Computed values

tetragonal ScHf2NbO8 (I-4m2), lattice fixed to that of AlHf2NbO8; PBEsol; CBM effective mass: 1.10 m_e
monoclinic Bi2Ge2S7 (C2/m); PBEsol; absorption edge at α = 10 μm⁻¹: 1.233 eV; reflectance at 589 nm: 38.58 %; index of refraction at 589 nm: 3.679; k at 589 nm: 1.438; index of refraction at 193 nm: 1.534; k at 193 nm: 1.683
rhombohedral Sc3Y2Ga2N7 (R3m); HLE16; CBM effective mass: 0.47 m_e
tetragonal ordered Nb2W2.5Mo0.5 (P4/mmm), uniaxial [100] strain of -0.8%; PBEsol; cell volume per atom: 16 Å^3/atom
orthorhombic Cr3Fe3Ga2 (Pmmm); MACE-MPA-0 (machine-learned potential); cell volume per atom: 13 Å^3/atom
hexagonal FeZn2Al6 (P-62m), biaxially strained by +1% in the (0001) plane; LDA; N(E) within ~0.2 eV of EF: 0.432 states/eV per atom
VZnBi (I4/mmm); PET-MAD-S 1.6 (machine-learned potential); heat of formation: 0.1 eV per atom
rhombohedral BaCrF6 (R-3m), NM calculation; r2SCAN; cell volume per atom: 14 Å^3/atom; vs measured: BaCrF6 (R-3m): volume 13.83 Å³/atom (diffraction)
cubic Y3FeSn (Pm-3m); RPA@r²SCAN (remark: doubtful: it includes the strain energy of another functional's geometry); heat of formation: -0.1 eV per atom
rhombohedral MnIr2In4 (R-3m); PBEsol (remark: not the ground state); magnetic moment per atom: 0.5 Bohr magnetons per atom
monoclinic Ru2CuAl6 (C2/m), ordered, space group Immm; PBEsol+DMFT; calculated electronic band gap: 0.0 eV
SeO2 (P21); DSH; calculated lowest direct band-gap energy E_dir: 5.497 eV
tetragonal Hf3V2C3N2 (I4/mmm); PBEsol; N(E) within ~0.2 eV of EF: 0.472 states/eV per atom
trigonal RbLiGeF6 (P312); HSE06; calculated lowest direct band-gap energy E_dir: 8.707 eV
GaSc2N3 (Cmcm), Cmcm order with 67% unlike pairs; HSE06; calculated electronic band gap: 2.5 eV
cubic SiH4 (I-43m); vdW-DF2; cell volume per atom: 14 Å^3/atom
TiCo4Cu (F-43m); TM (remark: doubtful: it includes the strain energy of another functional's geometry); heat of formation: -0.1 eV per atom
monoclinic CBr3F3Ge (C2/m), under 3 GPa pressure; ωB97X; calculated electronic band gap: 9.6 eV
monoclinic Ga2AlPSe3 (Cm); HSE06; heat of formation: -0.7 eV per atom
trigonal Zn6N (P-31m); TM; N(E) within ~0.2 eV of EF: 0.339 states/eV per atom
rhombohedral Al5NP2As2 (R3m); PBEsol; cell volume per atom: 19 Å^3/atom
orthorhombic WCoGe (Pnma); SevenNet-l3i5 (machine-learned potential) (remark: doubtful: it relaxed to a cell whose proportions differ from the given one's by over 8%); lowest zone-centre optic mode frequency (negative when imaginary): 66.26 1/cm
tetragonal Sr2NiO3Cl (P4/nmm); AM05; magnetic moment per atom: 0.1 Bohr magnetons per atom
rhombohedral Sc3IrO6 (R-3); PBEsol (remark: doubtful); CBM effective mass: 2.56 m_e